DFT results

Crystal & Symmetry & System & Theory & Remark & Result & experiment \\
\hline
Ba$_{4}$Ca$_{4}$F$_{19}$H$_{5}$Sr$_{4}$ & P-42m, tetragonal & - & DFT-HSE06 & - & volume 16.6 Å³ per atom & - \\
SSeW & P-6m2, hexagonal & - & DFT-r2SCAN & - & calculated band gap 0.90 eV & SSeW (P3m1): optical gap = 1.84 eV (film, 1 layer, photoluminescence band centre) \\
johachidolite (AlB$_{3}$CaO$_{7}$) & - & (201) surface & DFT-r2SCAN & - & surface energy 1.05 J/m² & - \\
YNiAl$_{4}$ intermetallic & Cmcm, orthorhombic & - & DFT-r2SCAN & - & volume 17.1 Å³ per atom & - \\
barium indium technetium oxide Ba$_{4}$In$_{3}$TcO$_{12}$ & Im-3m, cubic & - & DFT-r2SCAN & - & formation energy -2.32 eV per atom & - \\
kotoite-type B$_{2}$Mg$_{3}$O$_{6}$ & - & - & DFT-r2SCAN & - & shear modulus 86 GPa; Young's modulus 213 GPa & - \\
BLiO$_{4}$Si & I-4, tetragonal & - & DFT-r2SCAN & - & formation energy -2.77 eV per atom & - \\
sodium scandium vanadium oxide Na$_{3}$ScV$_{2}$O$_{8}$ & Pnnm, orthorhombic & - & DFT-r2SCAN & - & formation energy -2.72 eV per atom & - \\
lithium titanium rhodium germanide LiTiRhGe & F-43m, cubic & - & DFT-r2SCAN & - & density 7.03 g/cm³; energy above competing phases -84 meV/atom; cohesive energy 4.67 eV/atom & - \\
beryllium hafnium telluride BeHfTe & Cmcm, orthorhombic & - & r2SCAN+rVV10 & - & mean surface energy of the equilibrium shape 0.51 J/m²; share of the equilibrium shape on its main form of face 74 %; flatness of the equilibrium shape 5.61; elongation of the equilibrium shape 1.08; sphericity of the equilibrium shape 0.58; formation energy of a 5 nm particle -0.532 eV per atom & - \\
ScPd intermetallic & Pm-3m, cubic & - & DFT-r2SCAN & - & magnetic moment 0.00 μB per atom & - \\
Ti$_{2}$Co intermetallic & Fd-3m, cubic & - & DFT-PBEsol & - & formation energy -0.30 eV per atom & - \\
rubidium sodium copper oxide Rb$_{9}$NaCu$_{2}$O$_{6}$ & C2/m, monoclinic & - & DFT-r2SCAN & - & volume 23.8 Å³ per atom & - \\
Tc3Co & Pmmn & - & DFT-r2SCAN & the magnetic order is undecided & magnetic moment 0.35 μB per atom & - \\
bismuth chromium oxide BiCrO$_{3}$ & R3c, rhombohedral & - & DFT-r2SCAN & - & volume 11.9 Å³ per atom & BiCrO3 (C2/c): volume = 11.77 Å³/atom (50 K, diffraction) \\
Cu$_{3}$Gd$_{11}$O$_{24}$SrTh(01-1) surface & P1, triclinic & - & DFT-r2SCAN & - & surface energy 0.90 J/m² & - \\